Calculated properties

Compound & Symmetry & Case & Functional & Remark & Result & experiment \\
\hline
Zr3CN & R3c, rhombohedral & +3% (0001) biaxial strain & DFT (r2SCAN) & - & DOS near E_F (about ±0.2 eV) 0.755 states/eV per atom & - \\
InAgAu2Sn2 & Immm, orthorhombic & constrained to the InCuAu2Sn2 lattice & DFT-LDA & - & DOS near E_F (about ±0.2 eV) 0.373 states/eV per atom & - \\
stannite Cu2FeSnS4 & - & uniaxial strain ∥ [110]: +3% & RPBE & - & DOS near E_F (about ±0.2 eV) 0.287 states/eV per atom; spin polarisation in the vicinity of the Fermi level -60.12 %; largest atomic spin magnetic moment 3.178 Bohr magnetons & - \\
PdNiSn2 & Pmc2_1, orthorhombic & uniaxial strain ∥ [010]: +3% & DFT (PBE) & - & DOS near E_F (about ±0.2 eV) 0.292 states/eV per atom & - \\
Pd8PI & P-4 & -2% uniaxial strain along [110] & DFT (PBE) & - & DOS near E_F (about ±0.2 eV) 0.462 states/eV per atom; strain energy 2.219 meV atom⁻¹; uniaxial normal stress (compression negative) -2.174 GPa & - \\
ReFePtNi & Pmmm, orthorhombic & constrained to the MnFePtNi lattice & LDA (VWN) & - & DOS near E_F (about ±0.2 eV) 1.674 states/eV per atom; spin polarisation in the vicinity of the Fermi level -2.01 %; largest atomic spin magnetic moment 1.780 Bohr magnetons & - \\
Ge5Si2C3 & R3m, rhombohedral & - & DFT (PBE) & - & DOS near E_F (about ±0.2 eV) 0.184 states/eV per atom & - \\
Ta2SSe3 & P3m1 & - & DFT-LDA & - & DOS near E_F (about ±0.2 eV) 0.783 states/eV per atom & - \\
TiMoN2 & P4/mmm, tetragonal & - & DFT (PBE) & - & DOS near E_F (about ±0.2 eV) 0.600 states/eV per atom; mean Fermi velocity ⟨v_F⟩ 5.231 10⁵ m/s & - \\
LuYOsMg & F-43m, cubic & - & DFT (r2SCAN) & - & DOS near E_F (about ±0.2 eV) 0.583 states/eV per atom; mean Fermi velocity ⟨v_F⟩ 4.608 10⁵ m/s & - \\
WMo3N4 & C2/m & +3% uniaxial strain along [010], other dimensions held & DFT (PBEsol) & - & DOS near E_F (about ±0.2 eV) 0.459 states/eV per atom; strain energy 16.38 meV atom⁻¹; uniaxial normal stress (compression negative) 17.51 GPa & - \\
NbSe2 & - & sheet, +0.75% biaxial strain in its plane & DFT-LDA & - & DOS near E_F (about ±0.2 eV) 0.876 states/eV per atom; strain energy 1.365 meV atom⁻¹; average in-plane stress σ_2D (+ tensile, − compressive) 0.978 N/m & - \\
TaNbN2 & Pmm2, orthorhombic & - & LAK & - & DOS near E_F (about ±0.2 eV) 0.031 states/eV per atom & - \\
TaCoAl & Cmmm, orthorhombic & under 4.5 GPa & DFT (PBEsol) & - & DOS near E_F (about ±0.2 eV) 0.766 states/eV per atom & - \\
fcc Ru & - & - & DFT (PBE) & - & DOS near E_F (about ±0.2 eV) 1.055 states/eV per atom; mean Fermi velocity ⟨v_F⟩ 6.951 10⁵ m/s; G_VRH 185.2 GPa; modulus of elasticity (Hill average) 462.5 GPa; C11 468.9 GPa; C12 225.7 GPa & Ru (P63/mmc): shear modulus = 172.6 GPa, Young's modulus = 410 GPa (polycrystal, as cast) \\
TaRuIrCo & Pmmm & - & DFT-LDA & - & DOS near E_F (about ±0.2 eV) 0.848 states/eV per atom; mean Fermi velocity ⟨v_F⟩ 4.010 10⁵ m/s & - \\
CoPt & Pm-3m & - & LAK & - & DOS near E_F (about ±0.2 eV) 0.741 states/eV per atom; spin polarisation in the vicinity of the Fermi level -69.33 %; largest atomic spin magnetic moment 2.314 Bohr magnetons & CoPt (P4/mmm): ordered moment = 1.7 μB (for Co, on a powder) \\
Sc2RuBiO6 & R3 & +1.5% biaxial strain in the (0001) plane & LDA (VWN) & - & DOS near E_F (about ±0.2 eV) 0.508 states/eV per atom; spin polarisation in the vicinity of the Fermi level -92.67 %; largest atomic spin magnetic moment 0.673 Bohr magnetons & - \\
W2Si3C5 & I-4m2, tetragonal & - & r2SCAN+rVV10 & doubtful: the average over energy may be far from the value at the Fermi level itself, and can even change the other way & DOS near E_F (about ±0.2 eV) 0.309 states/eV per atom & - \\
D022 NbPd3 & I4/mmm & +2.4% biaxial strain in the (100) plane & DFT (PBE) & - & DOS near E_F (about ±0.2 eV) 0.491 states/eV per atom; mean Fermi velocity ⟨v_F⟩ 4.459 10⁵ m/s; strain energy 11.64 meV atom⁻¹; avg. in-plane stress (+ = tension) 4.675 GPa & - \\
NbW2Mo3 & C2/m, monoclinic & +1.6% (001) biaxial strain & DFT (PBE) & - & DOS near E_F (about ±0.2 eV) 0.492 states/eV per atom & - \\
Ta4WN5 & P-6m2, hexagonal & uniaxial strain ∥ [0001]: +2% & rev-vdW-DF2 & - & DOS near E_F (about ±0.2 eV) 0.248 states/eV per atom; strain energy 8.979 meV atom⁻¹; uniaxial normal stress (compression negative) 13.27 GPa & - \\
ZrSnSe4 & P2/m, monoclinic & under 4 GPa & DFT-LDA & - & DOS near E_F (about ±0.2 eV) 0.240 states/eV per atom & - \\
MnS & P63/mmc & - & DFT-LDA & - & DOS near E_F (about ±0.2 eV) 0.553 states/eV per atom; mean Fermi velocity ⟨v_F⟩ 2.658 10⁵ m/s; largest atomic spin magnetic moment 2.046 Bohr magnetons & MnS (α, Fm-3m): ordered moment = 5 μB (for Mn, 4.2 K) \\